Q: What does PBEsol give for zincblende CdS (F-43m)?
A: The shear modulus (VRH average) is 17.68 GPa, the Young's modulus (Voigt–Reuss–Hill average) is 48.42 GPa, the C11 is 74.73 GPa, the C12 is 55.50 GPa and the C44 is 26.56 GPa.
As measured, CdS (P63mc) has a Young's modulus of 45 GPa. As measured, CdS (hexagonal, P63mc) has a shear modulus of 15 GPa (293 K, polycrystal average from single-crystal data).

Task: estimate the r2SCAN result for hexagonal Ti5Mg (P-6m2) (5 GPa).
Answer: average volume per atom 17.2 Å³/atom

Q: What does LDA give for ZnMoO4 (I41/a) (at 12 GPa)?
A: The lowest q = 0 optical phonon frequency ν_opt (minus sign if imaginary) is 31.08 cm^-1.

Q: What does PBEsol give for Pb8Si7C (R3m)?
A: The density of states within about 0.4 eV of the Fermi energy is 0.234 states/eV per atom, the shear modulus (VRH average) is 20.30 GPa, the Young's modulus (Voigt–Reuss–Hill average) is 53.50 GPa, the C11 is 78.31 GPa, the C12 is 31.34 GPa and the C13 is 33.10 GPa.

Q: What does GFN1-xTB (tight binding) give for In2Ga2N3As (Pmm2) (+3.6% biaxial strain in the (010) plane) (remark: without LO-TO splitting)?
A: The highest-frequency Γ mode without LO–TO splitting is 420 cm^-1.

Task: estimate the PBEsol result for tetragonal ZnCdSSe (P-4m2) (remark: doubtful).
Answer: one-third of the trace of the high-frequency dielectric tensor 7.034 and long-wavelength index of refraction (isotropic average) 2.652

Task: estimate the HSE06 result for orthorhombic NiNb4 (Fmmm) (12 GPa).
Answer: computed electronic band gap 0.00 eV

Q: What does PBEsol give for YPd2Ag4 (I4/mmm) (remark: without LO-TO splitting)?
A: The highest-frequency Γ mode without LO–TO splitting is 239 cm^-1.

Q: What does HSE06 give for BaMoO4 (Cmcm)?
A: The computed electronic band gap is 5.52 eV.
In the lab, BaMoO4 (scheelite, I41/a) shows an optical gap of 4.5 eV (powder, ball-milled 5 h at 500 rpm, crystallite size 24 nm, UV-Vis absorption).

Q: What does HISS give for tetragonal Ga2Sr3O6 (I4/mmm)?
A: The computed electronic band gap is 3.83 eV.

Q: What does SevenNet-l3i5 (machine-learned potential) give for rhombohedral ZnAuNiY (R3m) (under biaxial strain of +0.75% in the (0001) plane)?
A: The E(ε) − E(0) is 0.876 meV per atom and the average in-plane stress (σxx + σyy)/2 (tensile > 0) is 0.999 GPa.

Q: What does r2SCAN-L give for 3R-NbSe2 (-1% strain applied along the [11-20] axis)?
A: The computed electronic band gap is 0.00 eV.
Measurements on unstrained NbSe2 (2H, P63/mmc) find a band gap of 0 eV (a metal, no gap).

Q: What does PBEsol give for tetragonal GeO2 (+1.5% [001]/[100] shear strain) (remark: without LO-TO splitting)?
A: The highest-frequency Γ mode without LO–TO splitting is 817 cm^-1.
Measurements on unstrained GeO2 (rutile-type, P42/mnm) find a highest zone-centre phonon of 873 cm⁻¹ (300 K, micro-Raman spectroscopy).

Q: What does r2SCAN give for hexagonal CdCaOSe (P63mc) (remark: without LO-TO splitting)?
A: The highest-frequency Γ mode without LO–TO splitting is 540 cm^-1.

Q: What does PET-MAD-S 1.6 (machine-learned potential) give for trigonal Cd3SSe2 (P31m)?
A: The average volume per atom is 27.6 Å³/atom.

Task: estimate the PBEsol result for monoclinic Ni2Co2Mn (C2/m).
Answer: ΔHf 0.05 eV/atom